DFT results

Calculations on tetragonal urea (CH$_{4}$N$_{2}$O) (2 GPa) with r2SCAN+D3(BJ) yield a hole mass (harmonic mean over directions) of 4.460 m_e. With rev-vdW-DF2, we obtain for WS$_{2}$ (tungsten disulfide) (P$\bar{6}$m2, no. 187) a hole mass (harmonic mean over directions) of 0.898 m_e. Measurements on WS2 (single-layer 2H, P63/mmc) find a hole mass of 0.45 m_e (monolayer, doped, 85 K, ARPES). Calculations on GaCuS$_{2}$ (R$\bar{3}$m, no. 166) with r²SCAN yield a hole mass (harmonic mean over directions) of 0.634 m_e. Measurements on GaCuS2 (chalcopyrite, I-42d) find a hole mass of 0.69 m_e. With GLLB-SC, we obtain for NaHSe (sodium hydrogen selenide) (P2$_{1}$/m, no. 11) (remark: doubtful) a hole mass (harmonic mean over directions) of 0.856 m_e. Calculations on Cd$_{2}$Be$_{3}$O$_{5}$ (I$\bar{4}$m2, no. 119) with revTPSS (remark: doubtful) yield a hole mass (harmonic mean over directions) of 0.696 m_e. With LDA, we obtain for LiRhSe2 (R-3m) a hole mass (harmonic mean over directions) of 1.645 m_e. Calculations on Zr3HfO8 (Pmm2) with r²SCAN (remark: doubtful) yield a hole mass (harmonic mean over directions) of 1.599 m_e. Calculations on hexagonal lanthanum oxide (P$\bar{3}$m1, no. 164) (+1.2% shear, axes [0001] and [1$\bar{1}$00]) with WC (remark: doubtful) yield a hole mass (harmonic mean over directions) of 1.570 m_e. Calculations on SrIn$_{2}$O$_{4}$ (strontium indate) (Ama2, no. 40) with PBEsol yield a hole mass (harmonic mean over directions) of 1.147 m_e. Calculations on InGaP2 (P3m1) (-1.5% biaxial strain in the (0001) plane) with PBEsol yield a hole mass (harmonic mean over directions) of 0.204 m_e, an energy relative to the unstrained cell of 5.236 meV/atom and a mean in-plane stress, positive in tension of -2.523 GPa. Calculations on ZnAs2Te (R3m) (-0.5% biaxial strain in the (0001) plane) with rev-vdW-DF2 yield a hole mass (harmonic mean over directions) of 0.221 m_e, an energy relative to the unstrained cell of 0.454 meV/atom and a mean in-plane stress, positive in tension of -0.518 GPa. Calculations on RuP$_{4}$ (ruthenium tetraphosphide) (C222$_{1}$, no. 20) (at the lattice parameters of FeP$_{4}$) with TASK yield a hole mass (harmonic mean over directions) of 0.291 m_e. Calculations on K2NiF4-type calcium orthogermanate (I4/mmm, no. 139) ((100)-plane biaxial strain: +0.75%) with PBEsol+D3 yield a hole mass (harmonic mean over directions) of 1.245 m_e. With r²SCAN, we obtain for Tl$_{6}$OSe$_{2}$ (P$\bar{3}$m1, no. 164) a hole mass (harmonic mean over directions) of 0.578 m_e. Calculations on BaPb$_{2}$Te$_{3}$ (P$\bar{3}$m1, no. 164) with vdW-DF2 yield a hole mass (harmonic mean over directions) of 0.319 m_e, a shear modulus (Hill average) of 18.52 GPa, a Young's modulus (Hill average) of 46.83 GPa, an elastic constant C11 of 56.24 GPa and an elastic constant C12 of 16.53 GPa. Calculations on Mg2SiGeO6 (P1) (+1.5% uniaxial strain along [001], other dimensions held) with PBEsol (remark: doubtful: it relaxed to a cell whose proportions differ from the given one's by over 8%) yield a hole mass (harmonic mean over directions) of 1.438 m_e, an energy relative to the unstrained cell of 1.274 meV/atom and a uniaxial stress, positive in tension of 2.944 GPa. With rVV10, we obtain for C$_{14}$H$_{12}$F$_{4}$I$_{2}$N$_{2}$ (P2$_{1}$/c, no. 14) (remark: doubtful: two programs disagree under rVV10) a hole mass (harmonic mean over directions) of 3.173 m_e. With r²SCAN, we obtain for Ca2MnO3 (Immm) (+1.2% uniaxial strain along [010]) (remark: doubtful) a hole mass (harmonic mean over directions) of 5.585 m_e. With PBEsol+D3(BJ), we obtain for SO$_{2}$ (sulfur dioxide) (Aea2, no. 41) (uniaxial ε_[010] = +2%, ε$_{⊥}$ = 0) a hole mass (harmonic mean over directions) of 1.732 m_e and a uniaxial stress, positive in tension of 0.616 GPa. With PBEsol, we obtain for Ge$_{3}$Si$_{3}$N$_{8}$ (C2, no. 5) (remark: doubtful) a hole mass (harmonic mean over directions) of 1.399 m_e. Calculations on anatase TiO2 (I41/amd) with revTPSS yield a hole mass (harmonic mean over directions) of 1.399 m_e. In experiments on it, the hole mass is 0.8 m_e (anatase, 298 K). With r²SCAN, we obtain for MgAgAlSe3 (Cc) (remark: doubtful) a hole mass (harmonic mean over directions) of 0.875 m_e. Calculations on MgPb$_{2}$SnTe$_{3}$S (Pm, no. 6) with r²SCAN yield a hole mass (harmonic mean over directions) of 0.167 m_e. Calculations on In$_{6}$Se$_{5}$S (P3m1, no. 156) with rev-vdW-DF2 (remark: doubtful: the gap is so narrow that the bands may be inverted) yield a hole mass (harmonic mean over directions) of 0.091 m_e. With rVV10, we obtain for C$_{4}$H$_{2}$N$_{4}$S$_{4}$ (C2/c, no. 15) (3 GPa) (remark: doubtful) a hole mass (harmonic mean over directions) of 3.092 m_e. With mBEEF, we obtain for SnGeO4 (Cmmm) (-1.2% biaxial strain in the (100) plane) a hole mass (harmonic mean over directions) of 1.382 m_e, an energy relative to the unstrained cell of 7.279 meV/atom and a mean in-plane stress, positive in tension of -6.673 GPa. With GLLB-SC, we obtain for Pb2GaO3Br (P4/nmm) (at 9 GPa) a hole mass (harmonic mean over directions) of 0.732 m_e. With TASK, we obtain for SrMg$_{2}$P$_{2}$ (I4/mmm, no. 139) (at the lattice parameters of BaMg$_{2}$P$_{2}$) a hole mass (harmonic mean over directions) of 0.544 m_e. Calculations on Al3Sc2In2N7 (I4/mmm) (-1.5% biaxial strain in the (001) plane) with r²SCAN yield a hole mass (harmonic mean over directions) of 0.516 m_e, an energy relative to the unstrained cell of 6.152 meV/atom and a mean in-plane stress, positive in tension of -6.167 GPa. With PBEsol, we obtain for Hg2Zn5S7 (I-4m2) a hole mass (harmonic mean over directions) of 0.344 m_e, a shear modulus (Hill average) of 27.20 GPa, a Young's modulus (Hill average) of 72.57 GPa, an elastic constant C11 of 116.1 GPa and an elastic constant C12 of 38.02 GPa. With PBEsol, we obtain for SrO$_{2}$ (strontium peroxide) (C2/c, no. 15) (+0.75% shear, axes [010] and [001]) (remark: doubtful: the differences between the cells may be largely numerical noise or rounding) a hole mass (harmonic mean over directions) of 1.642 m_e. With PBEsol, we obtain for Sc3AlSe3S3 (R3) a hole mass (harmonic mean over directions) of 0.427 m_e.